Au2In2BiSb (P-4m2, no. 115), under biaxial strain of +2% in the (001) plane by r2SCAN (remark: without LO-TO splitting) → highest zone-center phonon frequency 128 cm⁻¹
PtAg3 (Pm-3m, no. 221), uniaxial [111] strain of +2% by r2SCAN (remark: doubtful: differences from other cells or methods may come from unequal k-meshes, smearings or other settings; without LO-TO splitting) → highest zone-center phonon frequency 176 cm⁻¹
TaRu5 (P4/mmm, no. 123) by r2SCAN → resistivity times mean free path, ρλ (along c) 13.05 10⁻¹⁶ Ω m²
ordered NaAl0.5Ga0.5Te2 (I-42m, no. 121) by r2SCAN → mean electron effective mass 0.28 electron masses
CaScTaAu2 (I-4m2) by PET-MAD-S 1.6 (machine-learned potential) → elastic constant C44 29.20 GPa, Poisson's ratio (Hill average) 0.375, longitudinal speed of sound in a polycrystal 3.570 km/s, transverse speed of sound in a polycrystal 1.595 km/s, elastic Debye temperature 189.0 K
ordered Mg0.2Zn0.8Se0.2Te0.8 (Imm2, no. 44) by LDA → calculated band gap 1.28 eV
TiMnCoSn (F-43m), +1.5% biaxial strain in the (001) plane by PET-OMat-S (machine-learned potential) → volume 14.3 Å³ per atom
BaCrF6 (R-3, no. 148) by SevenNet-0 (machine-learned potential) → shear modulus (Hill average) 10.13 GPa, Young's modulus (Hill average) 23.58 GPa, elastic constant C11 22.50 GPa, elastic constant C12 0.08 GPa, elastic constant C13 10.02 GPa, elastic constant C33 24.36 GPa
Lu3Ni2O6 (I4/mmm, no. 139), lattice fixed to that of La3Ni2O6 by PBEsol+SOC (remark: doubtful) → largest spin moment on one atom 0.126 μB
TiGeO4 (I-4m2, no. 119), under biaxial strain of -3% in the (001) plane by HSE06 → calculated smallest direct gap 4.462 eV, energy relative to the unstrained cell 20.72 meV/atom, mean in-plane stress, positive in tension -10.23 GPa
ZrS2 (P63mc), +3% uniaxial strain along [11-20], other dimensions held by rVV10 → lowest optical phonon at the zone centre (negative if imaginary) 20.78 cm⁻¹
Ba2RuZnO6 (Fm-3m, no. 225) by r2SCAN (remark: not the ground state) → density 6.794 g/cm³, mean distance to the nearest neighbour 2.131 Å, lattice constant a 8.068 Å, mean distance from the Ba site to its 12 nearest neighbours 2.854 Å
LaTiO (P4/nmm, no. 129) by rVV10 → elastic constant C13 63.26 GPa, elastic constant C33 166.7 GPa, elastic constant C44 47.21 GPa, largest spin moment on one atom 0.405 μB, Poisson's ratio (Hill average) 0.300, longitudinal speed of sound in a polycrystal 5.252 km/s
strontium hafnate (R-3c, no. 167), lattice fixed to that of SrTiO3 by vdW-DF3-opt1 → calculated smallest direct gap 4.526 eV [measured: SrHfO3 (Pnma): band gap = 6.1 eV (film, spectroscopic ellipsometry)]
W5Ag (Cmmm, no. 65) by HSE06 → density of states within about 0.4 eV of the Fermi level 0.588 states/eV per atom
Ta2NiIrPt2Zn2 (C222), +0.8% biaxial strain in the (001) plane by CHGNet 0.3.0 (machine-learned potential) → energy relative to the unstrained cell 1.026 meV/atom, mean in-plane stress, positive in tension 1.343 GPa
PbHg2ZnS4 (R3m) by PBEsol (remark: without LO-TO splitting) → highest zone-center phonon frequency 304 cm⁻¹
Cd5SSe3Te (Imm2) by r2SCAN → calculated smallest direct gap 0.911 eV
BaMn2Bi2 (I4/mmm, no. 139), at 1.5 GPa by r2SCAN+rVV10 → net magnetic moment 0.00 μB per atom
BaLaN4 (C2) by r2SCAN → density of states within about 0.2 eV of the Fermi level 0.537 states/eV per atom, Drude plasma energy (mean over directions) 4.612 eV, resistivity times mean free path, ρλ (mean over directions) 11.97 10⁻¹⁶ Ω m²
CsKPbF6 (P3m1, no. 156) by vdW-DF3-opt2 → formation energy -2.51 eV per atom
MgNbPt2 (P4/mmm, no. 123) by PBEsol → formation energy -0.76 eV per atom
ordered Na0.5Li1.5Se (P-4m2, no. 115) by PBEsol → hole mass (harmonic mean over directions) 0.655 m_e, shear modulus (Hill average) 17.95 GPa, Young's modulus (Hill average) 45.36 GPa, elastic constant C11 58.67 GPa, elastic constant C12 19.23 GPa
BaCu (P63/mmc, no. 194) by PET-OMAD-S (machine-learned potential) → formation energy 0.03 eV per atom
La2Co3Ge (R-3m, no. 166) by RPA@r2SCAN → formation energy -0.09 eV per atom
zinc gallium telluride (P-42m, no. 111) by PBEsol → calculated band gap 0.63 eV [measured: ZnGa2Te4 (phase not stated): band gap = 1.35 eV (298 K, structure uncertain)]
BaCa2La (P4/mmm) by PET-OMAD-S (machine-learned potential) (remark: without LO-TO splitting) → highest zone-center phonon frequency 133 cm⁻¹
WSCl4 (P-1) by HISS → calculated band gap 3.24 eV
Sc2Pd3In2 (R-3m, no. 166) by PBEsol → bulk modulus 109 GPa
ZnSiAsP (I212121, no. 24) by PET-MAD-S 1.6+D3(BJ) (machine-learned potential) → energy of mixing from ZnSiP2 and ZnSiAs2 in the I-42d structure 7.806 meV/atom
FeVF6 (Fm-3m, no. 225) by PET-OMat-S (machine-learned potential) (remark: not the ground state) → shear modulus (Hill average) 50.04 GPa, Young's modulus (Hill average) 129.2 GPa, elastic constant C11 250.5 GPa, elastic constant C12 29.19 GPa, elastic constant C44 27.51 GPa, Poisson's ratio (Hill average) 0.291
ordered Ca2Ta0.5Nb0.5N3 (C2, no. 5) by r2SCAN (remark: without LO-TO splitting) → highest zone-center phonon frequency 772 cm⁻¹